$\mathrm{v_{N}}^{0}$ in tetragonal strontium diazenide (SrN$_{2}$) (space group I4/mmm, No. 139) (24-site supercell) was studied in r²SCAN, where its mean outward relaxation of the nearest neighbours around the defect equals -0.507 Å and its maximum atomic displacement in the host lattice equals 0.507 Å.
Within r2SCAN+D4, a sheet of rhombohedral BiSbTe$_{3}$ (space group R3m, No. 160) (2L) (remark: doubtful) is found to have an electron affinity of 4.3 eV.
MgZn2SeTe2 (space group Imm2) was studied in PBE0@PBE, where its calculated band-gap energy equals 2.8 eV.
$\mathrm{v_{Sb}}^{0}$ (site 5 of 6) in monoclinic Al$_{5}$GaSb$_{6}$ (space group Pm, No. 6) (24-atom cell, μ$_{i}$ = μ$_{i}$(pure element)) was studied in r2SCAN+D3(BJ) (remark: doubtful: it includes the strain energy of another functional's geometry), where its defect formation enthalpy ΔH$_{f}$ equals 3.9 eV.
Within r²SCAN, $\mathrm{v_{Ag}}^{0}$ in cubic AlAg$_{2}$Li (space group Fm$\bar{3}$m, No. 225) (32-site supercell) is found to have a D(E) averaged from about 0.4 eV below to about 0.4 eV above E$_{F}$ of 0.276 states/eV per atom.
Within HSE06@PBE, a sheet of Si2Ge2H (with Br for the outermost H) is found to have a calculated band-gap energy of 0.9 eV.
Within GGA-PBEsol, the trigonal ordered Sc$_{0.5}$Ga$_{0.5}$N(11$\bar{2}$0) surface (space group P3m1, No. 156) (thickness t = 8.4 Å) is found to have a calculated band-gap energy of 1.9 eV.
Within GGA-PBE, the orthorhombic TiGeO$_{4}$(010) surface (space group Cmmm, No. 65) (thickness t = 9.8 Å) is found to have a mean NN distance of 1.900 Å, a vertical distance between the film's topmost and bottommost nuclei of 9.018 Å and a minimum interatomic distance of 1.827 Å.
Within GGA-PBEsol, ZrHfGe2Si2 (space group C2) is found to have a D(E) averaged from about 0.4 eV below to about 0.4 eV above E$_{F}$ of 0.328 states/eV per atom.
Within GGA-PBE, the (001) surface plane of monoclinic yttrium niobate (YNbO$_{4}$) (space group P2$_{1}$, No. 4) (thickness t = 15.8 Å) is found to have an electron affinity of 0.9 eV.
Within MACE-MPA-0 (machine-learned potential), the orthorhombic ordered W$_{0.25}$Mo$_{0.75}$C(100) surface (space group Imm2, No. 44) (thickness t = 5.8 Å) is found to have a surface energy σ of 3.3 J/m2.
Within PET-OMat-S (machine-learned potential), cubic rubidium hexaiodostannate is found to have an atomic volume of 47 Å³ per atom. In experiments on Rb2SnI6 (Fm-3m), the volume is 43.36 Å³/atom (diffraction).
A sheet of TiZrPTe2 (space group R3m) (2 layers) was studied in PBE+D2, where its calculated band-gap energy equals 0.0 eV.
Within PET-OMat-S (machine-learned potential), monoclinic ordered NiGe$_{0.5}$Si$_{0.5}$ (space group P2$_{1}$/m, No. 11) is found to have an atomic volume of 13 Å³ per atom.
$\mathrm{v_{Sb}}^{0}$ (site 3 of 3) in monoclinic BiSb$_{3}$SeTe$_{5}$ (space group Cm, No. 8) (30-atom cell, μ$_{i}$ = μ$_{i}$(pure element)) was studied in PBE+D3(BJ), where its defect formation enthalpy ΔH$_{f}$ equals 1.8 eV.
Within MACE-MPA-0+D3(BJ) (machine-learned potential), MgSn3O4 (space group Pmm2) is found to have a lowest q = 0 optical phonon frequency ν$_{opt}$ (minus sign if imaginary) of 69.09 cm⁻¹.
trigonal W$_{3}$Zr$_{2}$HfN$_{6}$ (space group P3, No. 143) was studied in PET-MAD-S 1.6 (machine-learned potential), where its formation energy equals -1.1 eV/atom.
theophrastite (H$_{2}$NiO$_{2}$) was studied in PW91, where its maximum atom-resolved spin moment equals 1.630 Bohr magnetons. Experimentally, it has an ordered moment of 2 μB (beta, brucite type, powder, for Ni, neutron diffraction).
B4P3N (space group P-43m) was studied in MACE-MPA-0+D3(BJ) (machine-learned potential), where its formation energy equals -0.3 eV/atom.
diamond-cubic Ge (space group Fd-3m) was studied in revPBE (remark: doubtful), where its G$_{H}$ equals 38.47 GPa, its Young's modulus E in the Hill approximation equals 94.25 GPa, its single-crystal elastic constant C11 equals 96.50 GPa, its single-crystal elastic constant C12 equals 37.42 GPa, its single-crystal elastic constant C44 equals 45.91 GPa and its Poisson's ratio (Voigt–Reuss–Hill average) equals 0.225. Experimentally, it has a shear modulus of 56.46 GPa, a Young's modulus of 128 GPa, a C11 of 131.5 GPa (298 K), a C12 of 48 GPa (cubic, single crystal, 298 K), a C44 of 66.66 GPa (single crystal, 298 K) and a Poisson's ratio of 0.278 (close to -s12/s11, cube-axis value).
The (110) surface of Mo5As4 (space group I4/m) (6.8 Å film) was studied in GGA-PBEsol, where its calculated band-gap energy equals 0.0 eV.
the zinc-blende indium arsenide(110) surface (thickness t = 10.9 Å) was studied in PET-MAD-S 1.6 (machine-learned potential), where its surface energy σ equals 0.6 J/m2. Experiment gives the (110) surface of InAs (F-43m) a surface energy of 0.43 J/m² (single crystal, (110) face, indentation).
the hexagonal close-packed aluminum(10$\bar{1}$0) surface (thickness t = 9.9 Å) was studied in EAM (force field), where its surface energy σ equals 0.7 J/m2. When Al (Fm-3m) is measured, the mean surface energy is 1.08 J/m² (solid at melting point).
The (101) surface plane of tetragonal vanadium diantimonide (VSb$_{2}$) (space group I4/mcm, No. 140) (thickness t = 10.5 Å) was studied in GGA-PBEsol, where its D(E) averaged from about 0.2 eV below to about 0.2 eV above E$_{F}$ equals 0.773 states/eV per atom.
A sheet of In2TeSe (space group P3m1) (2 layers) was studied in LDA, where its energy of cleavage equals 0.2 J/m2.
Within LDA, $\mathrm{P_{i}}^{0}$ in trigonal In$_{3}$P$_{2}$As (space group P$\bar{3}$m1, No. 164) (24-site supercell) is found to have a D(E) averaged from about 0.4 eV below to about 0.4 eV above E$_{F}$ of 0.361 states/eV per atom.
Within LDA, cubic tungsten trisulfide (WS$_{3}$) (space group Pm$\bar{3}$m, No. 221) is found to have an atomic volume of 24 Å³ per atom.
Within GGA-PBE, a (110) film of VFe (about 10 Å thick, with Al for the outermost V) is found to have a mean NN distance of 2.379 Å, a vertical distance between the top and bottom atoms of 8.235 Å and a substituent–host nearest-neighbor distance in the film of 2.503 Å.
Within GGA-PBEsol, F substituting for O in cubic ReO3 (space group Pm-3m) (1 in 24) is found to have a ΔE$_{sub}$ of -0.5 eV.
the tetragonal AlCuNiAg(110) surface (space group P4mm, No. 99) (thickness t = 6.2 Å) was studied in r²SCAN (remark: doubtful), where its D(E) averaged from about 0.2 eV below to about 0.2 eV above E$_{F}$ equals 0.468 states/eV per atom.
Si substituting for B in a sheet of BN (1 in 16) was studied in r2SCAN+rVV10, where its calculated electronic gap between occupied and empty levels equals 2.325 eV.
Within LDA, a sheet of As$_{2}$Se$_{2}$S is found to have an IP of 5.3 eV.